Calculated properties

## SmKF₄ in Pnma, (001) face, slab thickness = 7.7 Å
PBEsol results
work function: 4.48 eV

## FeTi₅N₆ in C2/m, (010) face, slab thickness = 8.9 Å
HSE06 results
remark: not the ground state
density of states within about 0.2 eV of the Fermi level: 0.177 states/eV per atom
spin polarisation near the Fermi level: -5.85 %
largest spin moment on one atom: 3.533 μB

## NbLi₃O₄ in I4̄3m, Au_Nb, substituted fraction x = 1/4
HSE06 results
lattice constant a: 8.397 Å
mean distance from the doped site to its 3 nearest neighbours: 1.964 Å
change in volume per atom: 0.305 %

## ordered Hg₀.₂₅Zn₀.₇₅S₀.₂₅Te₀.₇₅ in Amm2
evGW0@r2SCAN results
calculated widest gap near the Fermi level: 0.876 eV
calculated gap between filled and empty levels: 0.876 eV

## Ni₃Pd₃GeSi₅ in P4mm, neutral v_Ge, 48-atom simulation cell, with respect to the elemental phases
r2SCAN results
defect formation energy: 0.67 eV

## AlAu₄ in P2₁3, (001) face, slab thickness = 13.8 Å
r2SCAN+SOC results
work function: 4.87 eV

## InP
PBEsol results
longitudinal speed of sound in a polycrystal: 4.777 km/s
transverse speed of sound in a polycrystal: 2.591 km/s
elastic Debye temperature: 292.8 K
expt.: longitudinal speed of sound = 5.13 km/s, transverse speed of sound = 3.1 km/s (zincblende, 300 K), Debye temperature = 321 K

## TaWMo2Se8 in Cm, Bi substituting for Mo (site 1 of 2), 1 in 4
TM results
density of states within about 0.4 eV of the Fermi level: 0.463 states/eV per atom

## monoclinic Pt₃Si, (010) face, slab thickness = 7.8 Å
HSE06 results
density of states within about 0.2 eV of the Fermi level: 0.388 states/eV per atom

## ordered Zr₀.₅Ti₀.₅FeIrAl in P4̄m2, Pt_Fe, substituted fraction x = 1/8
r2SCAN results
substitution energy: -1.06 eV

## Hg₂CdSTe₂ in Imm2, Sb_Hg (next to 4 Te), substituted fraction x = 1/10
r2SCAN+SOC results
remark: doubtful: it includes the strain energy of another functional's geometry
substitution energy: 1.86 eV

## In₅Hf₆Sb in Cmmm
r2SCAN results
calculated band gap: 0.00 eV

## Hf3Pd3Bi2Sb in P-6
PBEsol results
volume: 20.0 Å³ per atom

## Sn₃Cu₂, slab model of the (0001) surface, around 13 angstroms thick, outermost tin swapped out for antimony
HSE06 results
density of states within about 0.2 eV of the Fermi level: 0.327 states/eV per atom

## Ga₂La₅ in C2/c, (001) face, slab thickness = 13.0 Å
HSE06 results
remark: doubtful: it includes the strain energy of another functional's geometry
surface energy: 0.95 J/m²

## ordered In₀.₅Ga₀.₅Te, Pb_In in a sheet, substituted fraction x = 1/9
HSE06 results
remark: doubtful: it includes the strain energy of another functional's geometry
substitution energy: 1.28 eV

## Sn₂MgO₅ in Cmc2₁, neutral v_Sn (site 2 of 2), 32-atom simulation cell
r2SCAN results
net spin moment of the cell: 2 μB
largest spin moment on one atom: 0.572 μB

## ScYAsTe in R3m, (112̄0) face, slab thickness = 4.0 Å
r2SCAN results
calculated band gap: 0.00 eV

## Mg2Sc2Co in I4/mmm, (001) surface, 10.0 Å film
HSE06 results
density of states within about 0.2 eV of the Fermi level: 0.369 states/eV per atom
spin polarisation near the Fermi level: 79.04 %
largest spin moment on one atom: 1.712 μB

## Au₃Ni in C2/m, Pd_Ni, substituted fraction x = 1/8
BEEF-vdW results
density of states within about 0.4 eV of the Fermi level: 0.664 states/eV per atom

## MoNa₃O₃F₃ in R3
LDA results
volume: 12.2 Å³ per atom
expt.: volume = 13.31 Å³/atom (diffraction)

## CuLaS₂ in P2₁/c, As_S (3-fold site), substituted fraction x = 1/16
LDA results
remark: doubtful
net spin moment of the cell: 0.000 μB
largest spin moment on one atom: 0.000 μB

## Ni₆Sc₂Si, slab model of the (100) surface, approximately 8 Å thick, indexed in the unit cell of the ordered structure
HSE06 results
work function: 3.85 eV

## Mg3Zn3S4Se2 in Cm, As substituting for Se (next to 2 Mg and 2 Zn), 1 in 6
r2SCAN results
net spin moment of the cell: 1 μB
largest spin moment on one atom: 0.381 μB

## MoSSe in R3m, sheet, 2 layers
HISS results
calculated smallest direct gap: 2.147 eV
hole mass (harmonic mean over directions): 0.948 m_e

## IrCr in P4/mmm, (101) face, slab thickness = 8.6 Å
vdW-DF3-opt1 results
surface energy: 2.78 J/m²

## Cs3IrH6 in Fm-3m, (110) surface, 6.3 Å film
r2SCAN+D3(BJ)+SOC results
electron affinity: 0.81 eV

## Sc₄O in Pm3̄m, neutral v_Sc (12-fold site), 35-atom simulation cell
r2SCAN+D3(BJ)-ATM results
density of states within about 0.4 eV of the Fermi level: 1.298 states/eV per atom

## WTa₃, slab model of the (110) surface, around 9 angstroms thick, outermost tungsten swapped out for rhenium
r2SCAN results
work function: 4.73 eV

## GaTi₂C in R3m, N_C, substituted fraction x = 1/7
r2SCAN results
density of states within about 0.4 eV of the Fermi level: 0.375 states/eV per atom

## Lu₃LaO₆ in Cm
HSE06 results
energy of formation: -3.56 eV per atom

## VNb₃B₄ in Pc
PET-OMat-S (machine-learned potential) results
volume: 11.0 Å³ per atom